Computed values

Experimentally, CdS (F-43m) has a highest zone-centre phonon of 246 cm⁻¹ (film, 4.1 nm, 100 K, in situ resonant Raman). Within r2SCAN, CdS [P4<sub>2</sub>/mnm] (-3.6% [110] uniaxial strain, lateral dimensions fixed) (remark: without LO-TO splitting) is found to have a top optical phonon of 326 cm-1.

ScAsS<sub>2</sub> [P1] was studied in PET-MAD-S 1.6 (machine-learned potential), where its energy of formation equals -1.4 eV/atom.

Within PBEsol, LaAuGa2 [R-3m] (+1.5% biaxial strain in the (0001) plane) is found to have a density of states within about 0.2 eV of the Fermi level of 0.469 states/eV per atom, a mean Fermi velocity of 5.305 10⁵ m/s, an energy relative to the unstrained cell of 4.720 meV/atom and a mean in-plane stress, positive in tension of 2.406 GPa.

VSnO2 [R-3m] was studied in HISS (remark: without LO-TO splitting), where its top optical phonon equals 627 cm-1.

Ti<sub>3</sub>TaIn<sub>2</sub> [P-3m1] was studied in rev-vdW-DF2, where its calculated band gap equals 0.0 eV.

Within PBEsol, BaY<sub>2</sub>O<sub>4</sub> [Cmcm] is found to have a mean electron mass of 0.60 m_e.

Within TM, Ti4PdHg [P4/mmm] is found to have a volume of 17 Å³/atom.

HfNiGa [I4mm] was studied in r2SCAN+rVV10, where its volume equals 15 Å³/atom.

Zr2MgIn [I4/mmm] was studied in PBEsol, where its phonon-limited resistivity at 300 K equals 30 μΩ cm.

Within PBEsol, WNi [Pmma] is found to have a density of 15.60 g/cm³, a mean distance to the nearest neighbour of 2.585 Å, a lattice constant a of 4.254 Å, a lattice constant b of 2.631 Å, a lattice constant c of 4.614 Å and a mean distance from the Ni site to its 12 nearest neighbours of 2.626 Å.

Experiment gives unstrained InSb (F-43m) a volume of 33.98 Å³/atom (diffraction). zinc-blende InSb ((111) plane strained biaxially by +3%) was studied in r2SCAN, where its volume equals 37 Å³/atom.

ordered Al<sub>0.25</sub>Ga<sub>0.75</sub>As<sub>0.25</sub>Sb<sub>0.75</sub> [Pmm2] was studied in HSE06, where its energy of formation equals -0.3 eV/atom.

Within PET-OMat-S (machine-learned potential), Ti<sub>2</sub>PdN [R-3m] is found to have a shear modulus (Hill average) of 82.24 GPa, a Young's modulus (Hill average) of 213.3 GPa, an elastic constant C11 of 309.3 GPa, an elastic constant C12 of 83.70 GPa, an elastic constant C13 of 104.7 GPa and an elastic constant C33 of 380.6 GPa.

RbCsZnO<sub>2</sub> [I4mm] was studied in HSE06, where its calculated smallest direct gap equals 3.371 eV.

ZrSi<sub>2</sub>C<sub>3</sub> [Imm2] was studied in HSE06, where its calculated band gap equals 1.1 eV.

Ti<sub>4</sub>NbCu<sub>3</sub> [P4/mmm] was studied in r2SCAN, where its net moment equals 0.4 μB/atom.

zinc-blende BeS (+2% biaxial strain parallel to (111), zero out-of-plane strain) was studied in PBEsol, where its energy relative to the unstrained cell equals 7.857 meV/atom and its mean in-plane stress, positive in tension equals 4.591 GPa.

CuAg<sub>2</sub>SnSe<sub>4</sub> [I-4] was studied in PBEsol, where its energy of formation equals -0.2 eV/atom.

Within r2SCAN, RbLi2BiBr3Cl3 [P1] (+0.5% biaxial strain in the (100) plane) is found to have a volume of 33 Å³/atom.

Within PET-OMat-S (machine-learned potential), Cs2Na2HfTe4 [C222] is found to have a volume of 46 Å³/atom.

LaNb<sub>2</sub>Ru<sub>3</sub> [P4/mmm] was studied in vdW-DF3-opt2, where its density of states within about 0.2 eV of the Fermi level equals 0.688 states/eV per atom.

Ge<sub>3</sub>S<sub>5</sub>Se [Cm] ((001) plane strained biaxially by +2%) was studied in rVV10, where its calculated smallest direct gap equals 0.185 eV.

GeTeH<sub>2</sub> [Cm] was studied in optB88-vdW, where its volume equals 25 Å³/atom.

Sc<sub>3</sub>ZrCu<sub>2</sub> [P4/mmm] ((001) plane strained biaxially by +1.2%) was studied in HSE06, where its volume equals 20 Å³/atom.

NaSrHgBi [F-43m] was studied in PBEsol, where its volume equals 29 Å³/atom.

Within PBEsol, Al<sub>2</sub>S<sub>3</sub> [R-3] is found to have a volume of 17 Å³/atom.

D022 VAl3 [I4/mmm] (+1.6% uniaxial strain along [100], other dimensions held) was studied in r2SCAN, where its mean distance to the nearest neighbour equals 2.669 Å, its shortest distance from Al to its first shell of neighbours equals 2.669 Å and its longest distance from Al to its first shell of neighbours equals 2.809 Å.

Within PBEsol, ordered Al<sub>0.5</sub>In<sub>0.5</sub>O [I4mm] is found to have a shear modulus (Hill average) of 37.47 GPa, a Young's modulus (Hill average) of 101.0 GPa, an elastic constant C11 of 160.0 GPa, an elastic constant C12 of 146.9 GPa and an elastic constant C13 of 52.45 GPa.

Ga3AlAsSb2P [Pm] was studied in HSE06, where its calculated smallest direct gap equals 1.036 eV.

BeCdZn3Se5 [Imm2] was studied in HSE06, where its calculated smallest direct gap equals 2.370 eV.

NbVO5 [Pmn21] was studied in MACE-MPA-0+D3(BJ) (machine-learned potential), where its volume equals 13 Å³/atom.

1T-HfSe<sub>2</sub> [P-3m1] (under uniaxial strain of -1.6% in the [11-20] direction) was studied in HSE06+D3(BJ), where its volume equals 23 Å³/atom.